{"compound": "CsCo2O4", "space_group": "I-4", "method": "HSE06", "cell volume per atom [Å3/atom]": 19.4}
{"compound": "rhombohedral Al4C3", "measured": "volume = 11.42 Å³/atom (diffraction)", "method": "PBE", "cell volume per atom [Å3/atom]": 11.7}
{"compound": "trigonal TlCuTa2S4", "space_group": "P3m1", "method": "r²SCAN+rVV10", "cell volume per atom [Å3/atom]": 18.4}
{"compound": "monoclinic Ac2MnMoO6", "space_group": "P2_1/c", "method": "r2SCAN", "cell volume per atom [Å3/atom]": 13.7}
{"compound": "L12 Fe3Ga", "space_group": "Pm-3m", "measured": "volume = 12.67 Å³/atom (diffraction)", "method": "r2SCAN", "cell volume per atom [Å3/atom]": 12.1}
{"compound": "KBiTi2O6", "space_group": "R3", "method": "r²SCAN+rVV10", "cell volume per atom [Å3/atom]": 12.2}
{"compound": "Li9Sn2Si", "space_group": "P2/m", "method": "r2SCAN", "cell volume per atom [Å3/atom]": 16.8}
{"compound": "tetragonal Li2CaZrO4", "space_group": "I-4m2", "method": "HSE06", "cell volume per atom [Å3/atom]": 11.9}
{"compound": "tetragonal Li4Pd", "space_group": "I4/m", "method": "r2SCAN", "cell volume per atom [Å3/atom]": 15.4}
{"compound": "monoclinic Na2MnSe3", "space_group": "C2/m", "method": "r2SCAN", "cell volume per atom [Å3/atom]": 22.0}
{"compound": "half-Heusler LiAlSi", "measured": "volume = 17.38 Å³/atom (diffraction)", "method": "r2SCAN", "cell volume per atom [Å3/atom]": 17.4}
{"compound": "rhombohedral Ga2SnBi2", "space_group": "R3m", "method": "r2SCAN", "cell volume per atom [Å3/atom]": 32.9}